First-principles data

1. ordered ZnS0.5Se0.5 (P3m1), biaxial ε_∥ = +3%, (0001) plane: AM05 calculated minimum direct band gap 1.678 eV
2. Ag2I3 (R-3c): GFN1-xTB (tight binding) calculated VBM–CBM gap 0.0 eV
3. CoCu3Al3 (R3m), +1.2% biaxial strain in the (0001) plane: MACE-MPA-0 (machine-learned potential) strain-induced change in total energy 2.325 meV per atom, avg. in-plane stress (+ = tension) 2.325 GPa
4. MnCoB8 (P2/m), biaxial ε_∥ = +3%, (001) plane: DFT (PBE) lattice parameter a 4.750 angstrom, unit cell dimension b 3.037 angstrom, unit-cell edge length c 5.255 angstrom, D_calc 4.388 g/cm³, average nearest-neighbor distance 1.780 angstrom, shortest bond length from Mn to its first coordination sphere 2.025 angstrom
5. Sn2HgSeTe2 (P3m1): DFT (PBE) heat of formation -0.2 eV per atom
6. Fe2SbCl, two-dimensional (2D) nanosheet, using the Fe2AsCl cell parameters: vdW-DF-cx net spin moment 1.2 μB per atom
7. YLuTa2O8 (C2), +3% [010] uniaxial strain: MACE-MPA-0 (machine-learned potential) strain-induced change in total energy 6.161 meV per atom, axial stress under uniaxial loading (tensile positive) 5.125 GPa
8. ZrTi2Nb2N5 (R3m), +3% shear deformation between [0001] and [1-100]: DFT (PBE) mean density of states in a window of roughly ±0.2 eV centred on E_F 0.401 states/eV per atom, strain-induced change in total energy 5.947 meV per atom, shear stress 6.019 GPa
9. Bi2SeTe2 (R3m): PBE+D3(BJ) cell volume per atom 32 A^3/atom
10. LaCuGa3 (I-4m2): PBE+D3 heat of formation -0.6 eV per atom
11. Ta2Co2O6F (Fd-3m): r2SCAN meta-GGA net spin moment 0.5 μB per atom
12. Ca2BiTaO6 (P4/mmm): DFT-LDA (remark: doubtful: it includes the strain energy of another functional's geometry) heat of formation -2.5 eV per atom
13. PtPdSi (Amm2), +0.8% biaxial strain in the (001) plane: PET-MAD-S 1.6 (machine-learned potential) cell volume per atom 14 A^3/atom
14. ordered Ga0.5Al1.5O3 (Pm), biaxial ε_∥ = +2.4%, (001) plane: HSE06@PBE calculated VBM–CBM gap 4.7 eV [measured: Ga0.5Al1.5O3 (alloy, R-3c): band gap = 7.88 eV (film, XPS energy-loss onset)]
15. ThRu2Ge2 (I4/mmm): r²SCAN+SOC mean density of states in a window of roughly ±0.2 eV centred on E_F 0.447 states/eV per atom
16. BaSr2Zr3O9 (P-3m1), using the BaSr2Ti3O9 cell parameters: HSE06 hybrid DFT calculated VBM–CBM gap 5.2 eV